rhombohedral Li3PbF6 (R3, no. 146); rev-vdW-DF2; E_form -2.6 eV per atom
KSc2Cu3P4 (P3m1); r2SCAN+rVV10; E_form -0.8 eV per atom
tetragonal La2YbS4 (I-42d, no. 122), temperature: 300; Boltzmann equation in r2SCAN; mean phonon thermal conductivity at 300 K calculated with the r2SCAN functional 1.3 W m-1 K-1
orthorhombic rubidium monophosphide (P2_12_12_1, no. 19), temperature: 300; Boltzmann equation in r2SCAN+rVV10; mean κ_lat at T = 300 K obtained by solving the phonon Boltzmann equation with r2SCAN force constants 0.79 W m-1 K-1
orthorhombic beryllium silicon nitride, element: Be; r2SCAN, harmonic; r2SCAN frequency of the lowest optical mode at Γ (negative values denote imaginary frequencies) 304 cm⁻¹; highest Γ-point phonon frequency without LO-TO splitting (r2SCAN) 953 cm⁻¹; lowest phonon frequency at cell-doubling wave vectors from r2SCAN (negative values denote imaginary modes) 204 cm⁻¹; softest unstable phonon frequency calculated with the r2SCAN functional (negative, or 0 if there is none) 0 cm⁻¹; highest frequency in the r²SCAN phonon dispersion 1105 cm⁻¹; average phonon frequency (r2SCAN) 632 cm⁻¹
MgPdSn (F-43m); r2SCAN, from the optical spectrum; Drude plasma frequency 7.57 eV
orthorhombic cadmium thiocyanate (Pnnm, no. 58); DFT (r2SCAN); total (electronic + ionic) dielectric constant 9
monoclinic Sr2GaNbO6 (C2/m, no. 12); r2SCAN+rVV10; average electron effective mass 1.92 mₑ
Cs3PtF (Pm-3m); r2SCAN+rVV10; calculated minimum direct band gap 1.32 eV
ZnP4 (P21/c); r2SCAN+rVV10; atomic volume 18 A^3/atom
tetragonal K2Cd2SnP (P4mm, no. 99); DFT (PBEsol); smallest principal value of the phonon-limited resistivity tensor at 300 K 22.49 micro-ohm cm; electrical resistivity anisotropy ratio (max/min) 32.10; Ziman resistivity ρ_e-ph at T = 77 K 7.38 micro-ohm cm; relative temperature coefficient of the electron-phonon resistivity, d(ln ρ)/dT, at 300 K 0.34 % per K; Drude scattering time τ at 300 K 12.7 fs; ħω_p (PBEsol) 3.41 eV
rhombohedral LiNbWO6 (R3, no. 146); hybrid DFT (HSE06); calculated minimum direct band gap 4.46 eV; mass density 5.95 g cm⁻³; decomposition energy (negative if stable) 32 meV per atom
hexagonal MoPTe (P6_3/mmc, no. 194); the Wannier-Mott model (on r2SCAN's masses and permittivity); exciton Bohr radius (Wannier-Mott model) 16.9 angstrom; Wannier-Mott exciton binding energy 0.027 eV
monoclinic hafnium triselenide (P2_1/m, no. 11); HSE06+D3; calculated bandgap 0.6 eV [experiment: band gap = 1.02 eV]
cubic AsBrCl4 (P-43m, no. 215); hybrid DFT (HSE06); calculated minimum direct band gap 1.92 eV
trigonal NaGeAsTe3 (P3m1, no. 156); hybrid DFT (HSE06); calculated bandgap 0.9 eV
stannite Cu2HgSnSe4; hybrid DFT (HSE06); calculated minimum direct band gap 0.35 eV; mass density 6.35 g cm⁻³; decomposition energy (negative if stable) -17 meV per atom [experiment: band gap = 0.17 eV (tetragonal), density = 6.47 g/cm³ (tetragonal, experimental density)]
3R-tantalum disulfide; rev-vdW-DF2; atomic volume 19 A^3/atom [experiment: TaS2 (Fmm2): volume = 35.06 Å³/atom (diffraction)]
ilmenite CdSnO3 (R-3); r2SCAN+rVV10; atomic volume 13 A^3/atom
trigonal zirconium disulfide (P-3m1, no. 164); HSE06+D3; magnetic moment per atom 0.0 μB per atom
tetragonal Zr2Ni2InSb (P-4m2, no. 115); hybrid DFT (HSE06); calculated bandgap 0.1 eV
trigonal LuAg3Sc2S6 (P-31m, no. 162); r2SCAN+rVV10 (remark: without LO-TO splitting); highest phonon wavenumber at q = 0 (without LO–TO splitting) 305 cm⁻¹
trigonal sodium sulfite (P-3, no. 147); hybrid DFT (HSE06); calculated bandgap 6.4 eV
rhombohedral Tl3(SeO3)F (R3m, no. 160); hybrid DFT (HSE06); calculated bandgap 3.0 eV